Within PBE, LaNi2P2 (I4/mmm) (+2% uniaxial strain along [110]) is found to have an average strain perpendicular to the loading direction of -0.647 %.
Within PET-OMat-S (machine-learned potential), Ta₂HfSi₆ (C222) is found to have a bulk modulus of 167 GPa.
Ba₂ZrSnO₆ (Fm-3m) (on the lattice of Ba2TiSnO6) was studied in WC, where its hole conductivity effective mass (directional harmonic mean) equals 1.123 m₀.
BeHgZnTe₃ (Cm) was studied in MACE-MPA-0+D3(BJ) (machine-learned potential), where its GH equals 20.28 GPa, its E_Hill equals 53.96 GPa, its Poisson's ratio (Hill) equals 0.331, its polycrystalline longitudinal elastic wave velocity vl equals 3.518 km s⁻¹, its transverse sound velocity vt of the polycrystalline aggregate equals 1.770 km s⁻¹ and its θD^el equals 194.3 K.
In experiments on Cu2O (Pn-3m), the volume is 12.96 Å³/atom (diffraction). Cu2O (Pn-3m) was studied in LDA+U, where its average volume per atom equals 12 A^3/atom.
As measured, InN (P63mc) at ambient pressure has a volume of 15.39 Å³/atom (diffraction). Within PBE+rVV10L, rocksalt InN (at 12 GPa) is found to have an average volume per atom of 12 A^3/atom.
Re₂FeCu (Pmm2) (-1.2% uniaxial strain along [001]) was studied in vdW-DF-cx, where its electronic density of states near the Fermi level (within about 0.2 eV) equals 0.779 states/eV per atom, its Fermi velocity averaged over the Fermi surface equals 3.688 10⁵ m/s, its spin polarization near the Fermi level equals -7.22 % and its maximum local spin moment equals 1.607 μB.
Within r2SCAN+rVV10, ScBN₂ (Pmm2) is found to have an electron band mass of 0.52 m₀.
When TmAu2In (Fm-3m) is measured, the volume is 20.14 Å³/atom (diffraction). Heusler TmAu₂In was studied in r²SCAN, where its average volume per atom equals 21 A^3/atom.
KBiV₂O₆ (P4mm) was studied in r²SCAN, where its maximum local spin moment equals 1.000 μB.
Sr2HfSnO6 (I4/m) was studied in PBEsol, where its average volume per atom equals 13 A^3/atom.
Within r2SCAN+rVV10, MoW2NbC4 (Pmm2) (at 5 GPa) is found to have an electronic density of states near the Fermi level (within about 0.2 eV) of 0.338 states/eV per atom.